Computed values

| Compound | Symmetry | System | Method | Result | observed |
|---|---|---|---|---|---|
| Mo$_{2}$AsN | No. 187 | - | GGA-PBEsol | elastic tensor component C$_{13}$ 203.5 GPa; elastic tensor component C$_{33}$ 527.9 GPa; elastic tensor component C$_{44}$ 149.1 GPa; intraband plasma frequency ω$_{p}$ (isotropic average) 5.110 eV; unscreened plasma energy in the basal plane 4.371 eV; unscreened plasma frequency along c 6.335 eV | - |
| NbZrN | No. 156 | - | r²SCAN | elastic tensor component C$_{13}$ 117.4 GPa; elastic tensor component C$_{33}$ 406.7 GPa; elastic tensor component C$_{44}$ 94.59 GPa; intraband plasma frequency ω$_{p}$ (isotropic average) 3.081 eV; unscreened plasma energy in the basal plane 2.844 eV; unscreened plasma frequency along c 3.506 eV | - |
| α-Ti | - | - | GGA-PBEsol | elastic tensor component C$_{13}$ 82.61 GPa; elastic tensor component C$_{33}$ 200.4 GPa; elastic tensor component C$_{44}$ 41.92 GPa; VRH Poisson's ratio 0.332; longitudinal acoustic velocity (polycrystalline average) 6.130 km s⁻¹; polycrystalline transverse sound velocity 3.074 km s⁻¹ | C13 66 GPa (α (hcp), single crystal, 298 K), C33 180.7 GPa (single crystal, 300 K), C44 46.7 GPa (hcp, single crystal, 298 K), Poisson's ratio 0.32 (commercially pure), longitudinal speed of sound 6260 m/s (hcp), transverse speed of sound 3.125 km/s (polycrystal, 295 K) |
| LiHf$_{2}$ | No. 139 | - | r²SCAN | elastic tensor component C$_{13}$ 41.27 GPa; elastic tensor component C$_{33}$ 36.21 GPa; elastic tensor component C$_{44}$ 41.47 GPa; intraband plasma frequency ω$_{p}$ (isotropic average) 3.615 eV; unscreened plasma energy in the basal plane 3.698 eV; unscreened plasma frequency along c 3.444 eV | - |
| AlCuHf$_{2}$ | No. 123 | on the lattice of Ti2CuAl | GGA-PBEsol | elastic tensor component C$_{13}$ 181.2 GPa; elastic tensor component C$_{33}$ 307.2 GPa; elastic tensor component C$_{44}$ 138.2 GPa; intraband plasma frequency ω$_{p}$ (isotropic average) 4.788 eV; unscreened plasma energy in the basal plane 5.270 eV; mean ρ$_{0}$ × λ over crystal directions 12.21 10⁻¹⁶ Ω m² | - |
| NbAlC | No. 160 | - | GGA-PBEsol | elastic tensor component C$_{13}$ 119.4 GPa; elastic tensor component C$_{33}$ 259.4 GPa; elastic tensor component C$_{44}$ 152.6 GPa; intraband plasma frequency ω$_{p}$ (isotropic average) 3.838 eV; unscreened plasma energy in the basal plane 4.043 eV; unscreened plasma frequency along c 3.390 eV | - |
| Au$_{2}$Lu | No. 139 | on the lattice of ScAu2 | GGA-PBEsol | elastic tensor component C$_{13}$ 139.8 GPa; elastic tensor component C$_{33}$ 324.1 GPa; elastic tensor component C$_{44}$ 74.90 GPa; intraband plasma frequency ω$_{p}$ (isotropic average) 5.295 eV; unscreened plasma energy in the basal plane 5.427 eV; unscreened plasma frequency along c 5.019 eV | - |
| AlAg | No. 141 | - | GGA-PBEsol | elastic tensor component C$_{13}$ 76.11 GPa; elastic tensor component C$_{33}$ 162.7 GPa; elastic tensor component C$_{44}$ 8.36 GPa; VRH Poisson's ratio 0.436; longitudinal acoustic velocity (polycrystalline average) 4.188 km s⁻¹; polycrystalline transverse sound velocity 1.412 km s⁻¹ | - |
| wurtzite BeS | P63mc | - | GGA-PBEsol | elastic tensor component C$_{13}$ 39.67 GPa; elastic tensor component C$_{33}$ 221.0 GPa; elastic tensor component C$_{44}$ 54.39 GPa; VRH Poisson's ratio 0.227; longitudinal acoustic velocity (polycrystalline average) 8.748 km s⁻¹; polycrystalline transverse sound velocity 5.200 km s⁻¹ | - |
| WC-type MoP | - | at 6 GPa | GGA-PBEsol | elastic tensor component C$_{13}$ 189.3 GPa; elastic tensor component C$_{33}$ 557.9 GPa; elastic tensor component C$_{44}$ 200.1 GPa; VRH Poisson's ratio 0.254; longitudinal acoustic velocity (polycrystalline average) 7.856 km s⁻¹; polycrystalline transverse sound velocity 4.511 km s⁻¹ | - |
| WAlCAs | No. 156 | - | GGA-PBEsol | elastic tensor component C$_{13}$ 105.5 GPa; elastic tensor component C$_{33}$ 180.7 GPa; elastic tensor component C$_{44}$ 50.55 GPa; intraband plasma frequency ω$_{p}$ (isotropic average) 6.606 eV; unscreened plasma energy in the basal plane 5.042 eV; unscreened plasma frequency along c 8.948 eV | - |
| NbZrC | No. 160 | - | GGA-PBEsol | elastic tensor component C$_{13}$ 106.8 GPa; elastic tensor component C$_{33}$ 275.0 GPa; elastic tensor component C$_{44}$ 18.47 GPa; intraband plasma frequency ω$_{p}$ (isotropic average) 4.503 eV; unscreened plasma energy in the basal plane 4.316 eV; unscreened plasma frequency along c 4.856 eV | - |